LDA predicts that Hg (space group P6/mmm) has a V/N of 23 A^3/atom. Experiment gives Hg (P21/c) a volume of 45.13 Å³/atom (diffraction).
PBEsol gives Ga4AsSb3 (space group Cm) (at 2 GPa) a V/N of 26 A^3/atom.
rVV10 predicts that BP (space group P-6m2) has a V/N of 17 A^3/atom. Experimentally, BP (F-43m) has a volume of 11.77 Å³/atom (diffraction).
LDA gives sc As a V/N of 20 A^3/atom. In experiments on As (R-3m), the volume is 21.52 Å³/atom (299 K, diffraction).
MACE-MPA-0 (machine-learned potential) gives Al2InF9 (space group P4/mmm) (at 3 GPa) a V/N of 14 A^3/atom.
r²SCAN predicts that La2PbHfO6 (space group R-3) has a V/N of 16 A^3/atom.
MS2 predicts that cubic perovskite TiSrO3 has a V/N of 12 A^3/atom. In the lab, TiSrO3 (Pm-3m) shows a volume of 11.91 Å³/atom (diffraction).
PBE+U gives NiMn3Ag4O8 (space group C2/m) a V/N of 12 A^3/atom.
optB88-vdW gives Cd3Y (space group Fm-3m) (at 3 GPa) a V/N of 22 A^3/atom. When Cd3Y (Fm-3m) at ambient pressure is measured, the volume is 25.45 Å³/atom (diffraction).
MACE-MPA-0 (machine-learned potential) predicts that β-Cr2N (space group P-31m) has a V/N of 9 A^3/atom. Experiment gives it a volume of 9.97 Å³/atom (diffraction).
LAK predicts that B20 RuSi has a V/N of 13 A^3/atom.
PBEsol predicts that Nb3Ti2CN4 (space group Immm) has a V/N of 10 A^3/atom.